## MnF3 in Pm-3m
PBEsol results
density of electronic states g(E) within roughly 0.2 eV on either side of the Fermi level: 0.138 states/eV per atom
spin polarization near the Fermi level: 100 %
largest single-site spin moment (m_max): 3.453 Bohr magnetons
experiment: MnF3 (monoclinic, C2/c): ordered moment = 4 μB (for Mn, 4.2 K)

## trigonal In5AlAs3P3 in P3m1
PBEsol results
Voigt–Reuss–Hill shear modulus: 30.83 GPa
Hill-averaged Young's modulus: 79.61 GPa
elastic stiffness c11: 110.5 GPa
elastic stiffness c12: 42.81 GPa
elastic stiffness c13: 36.11 GPa

## trigonal BaCo2O6 in P-31m
mBEEF results
ΔHf: -1.48 eV per atom

## tetragonal CaSiN2 in I-42d
mTASK results
electron effective mass m*: 1.41 m0

## L12 Pt3Ge in Pm-3m
HSE06 results
lowest zone-center optical phonon frequency (negative if imaginary): 33.06 cm⁻¹

## Hf2Al in I4/mcm
r2SCAN results
remark: without LO-TO splitting
ω_max(Γ): 416 cm⁻¹

## monoclinic AuAsO2 in P21/m, (001) in-plane biaxial strain of +1.6%
HSE06 results
calculated E_gap: 2.29 eV

## cubic ordered HfGe0.25Sn0.75 in P-43m
mBEEF results
mean atomic volume: 32.3 Å³/atom

## cubic TaNi2 in Fd-3m
PBEsol results
ΔHf: -0.26 eV per atom

## monoclinic ZnGeO3 in C2/m
LDA results
remark: doubtful: it includes the strain energy of another functional's geometry
ΔHf: -1.90 eV per atom

## monoclinic Ti3CN2 in Cm
HSE06 results
calculated E_gap: 0.00 eV

## Hf2Pb in I4/mmm
HSE06 results
calculated E_gap: 0.00 eV

## rhombohedral In2Ga2AlN5 in R3m
PET-OMat-S (machine-learned potential) results
lowest zone-center optical phonon frequency (negative if imaginary): 62.27 cm⁻¹

## orthorhombic NbCoPd in Imm2
PET-OMat-S (machine-learned potential) results
remark: doubtful
lowest zone-center optical phonon frequency (negative if imaginary): 141.2 cm⁻¹

## ScAlN2 in P3m1, -2.4% biaxial strain in the (0001) plane
RS-DDH results
calculated min. direct gap: 4.329 eV

## Ba2Y2O5 in C2/m, -1.5% uniaxial strain along [100]
PBEsol results
lowest zone-center optical phonon frequency (negative if imaginary): 87.36 cm⁻¹
average high-frequency dielectric constant: 4.303
polarization-averaged long-wavelength refractive index: 2.074

## rhombohedral AgSbF6 in R-3
HSE06 results
calculated min. direct gap: 4.116 eV

## orthorhombic AlPS4 in P222
rev-vdW-DF2 results
ΔHf: -0.66 eV per atom

## NaCP in Cc
PBEsol+D3(BJ) results
ΔHf: 0.78 eV per atom

## rhombohedral MgHgIrCu3 in R3m
HISS results
calculated E_gap: 0.00 eV

## tetragonal Cd3Mn2SeTe4 in I-4m2
r²SCAN+rVV10 results
remark: not the ground state
mean atomic volume: 32.0 Å³/atom

## cubic YAg4In in F-43m
HSE06 results
remark: doubtful: it includes the strain energy of another functional's geometry
ΔHf: -0.27 eV per atom

## monoclinic Cs2KInBr2Cl2 in P2/m
LDA results
direction-averaged hole mass mh (harmonic mean): 0.988 m0

## rhombohedral Au2SnGeBr6 in R-3
r2SCAN results
remark: doubtful: the cell's symmetry or starting geometry may have kept it from a lower structure
ΔHf: -0.47 eV per atom

## LN-type ZnTiO3, (0001) in-plane biaxial strain of -3%
MACE-MPA-0 (machine-learned potential) results
strain energy Es: 21.47 meV atom⁻¹
average in-plane stress (tensile positive): -10.97 GPa

## orthorhombic BaAg2AlSn in Imm2
PBEsol results
density of electronic states g(E) within roughly 0.2 eV on either side of the Fermi level: 0.502 states/eV per atom
Voigt–Reuss–Hill shear modulus: 19.63 GPa
Hill-averaged Young's modulus: 52.82 GPa
polarization-averaged intraband plasma energy: 4.340 eV
direction-averaged ρλ: 20.05 10⁻¹⁶ Ω m²
Poisson's ratio (Voigt–Reuss–Hill average): 0.345

## orthorhombic LiCN in Pnma
HSE06 results
remark: doubtful: two programs disagree under PBEsol
lattice constant c: 6.776 Å
experiment: a = 8.73, b = 3.73, c = 6.52 Å (diffraction, on the paper's own axes)

## hexagonal HfRhP in P-62m, lattice fixed to that of TaRhP
PBEsol results
resistivity ρ at 300 K: 113.8 μΩ cm

## cubic TiFe2Sn in Fm-3m, lattice fixed to that of TiRu2Sn
PBEsol results
remark: doubtful; without LO-TO splitting
ω_max(Γ): 198 cm⁻¹

## HgZnS2 in Pmn21
PBEsol results
remark: without LO-TO splitting
ω_max(Γ): 319 cm⁻¹

## tetragonal BaRu2SiP in I4mm
PET-OMat-S (machine-learned potential) results
K0: 75 GPa

## Na2BrI in R-3m
HSE06 results
lowest zone-center optical phonon frequency (negative if imaginary): 57.01 cm⁻¹